Simulation summary

formula, space group, case, method, remark, result, observed
the gas-phase abstraction InCl3 + SiH3 → InCl2 + SiH3Cl, -, -, transition-state theory with Eckart tunneling on r²SCAN-D4//ωB97X-D3(BJ), "overstated, as the saddle lies below the reactants", "log10 of the rate constant in cm³ molecule⁻¹ s⁻¹ (100 °C, high-pressure limit) -9.4; log10 of the rate constant in cm³ molecule⁻¹ s⁻¹ (200 °C, high-pressure limit) -9.6; log10 of the rate constant in cm³ molecule⁻¹ s⁻¹ (300 °C, high-pressure limit) -10.1; log10 of the rate constant in cm³ molecule⁻¹ s⁻¹ (400 °C, high-pressure limit) -10.4", -
adsorbed Al atom on fcc-Al(110), -, "supercell enlarged to 160 sites, unreconstructed", DFT-r2SCAN, not checked against measurements; this ideal face wouldn't be stable in equilibrium, formation energy (against the bulk) 0.24 eV, -
NH2(ads) → NH(ads) + H(ads) on Al-terminated γ-TiAl(110), -, -, rev-vdW-DF2, -, N-H distance in the transition state (breaking bond) 1.35 Å; magnitude of the transition state's imaginary frequency (rigid slab) 1278 cm-1; net Bader charge on the adsorbate in the transition state -1.46 e; zero-point correction to the forward barrier -0.19 eV, -
elemental silicon, -, "Pt–N complex (PtSi–NSi), charge 0, spin 1/2, about C1 symmetry, nucleus: Si with 4 Si at 2.35 to 2.36 Å, 5.98 Å from the atom with the most spin", r²SCAN on HSE06 geometries, this charge is never the stable one; the isotropic part lacks core polarization, isotropic ²⁹Si hyperfine coupling a -32.7 MHz; axial ²⁹Si hyperfine coupling b (A∥ = a + 2b) -4.06 MHz, -
CaCu2Si2, #139, -, DFT-PBEsol, -, lattice constant a 4.0058 Å; lattice constant c 9.8046 Å, "a = 4.04, c = 10 Å"
reaction CH3NC(CH3)N* → CH3CNCH3* + N* on Ru/Si-terminated CsCl-type RuSi(110), -, -, RPBE//rev-vdW-DF2, -, activation barrier from the adsorbed reactant 0.55 eV, -
amorphous Si3N4 with surface densities of 4.3 NH2 and 4.3 NH per nm², -, "methanethiol adsorbed, 1.16 nm² surface unit cell", r²SCAN+rVV10, one patch of a glass that a learned potential made; the slab has a lower form, shortest distance from the molecule's H to the surface's N 1.98 Å; shortest distance from the molecule's S to the surface's H 2.46 Å; net Bader charge of the adsorbed molecule -0.04 e, -
bare Ru(0001) surface, -, "reaction HfCp(NMe2)3 → C11H22HfN3* + H* (by C-H scission; HfCp(NMe2)3 = (cyclopentadienyl)tris(dimethylamido)hafnium) at a full inhibitor layer of methanethiol (bound by MeSH → CH3S* + ½ H2; 6.3 per nm²), at a gas pressure of 10 Pa, in a 1.57 nm² simulation cell", transition-state theory on optB88-vdW//r²SCAN+rVV10, "not checked against measurements; a product has no bond to the surface, and might desorb; an unconfirmed saddle; the inhibitors move aside, over an unknown barrier; with estimated vibrations", log10 of the reverse rate constant in s⁻¹ (250 °C) 8.9, -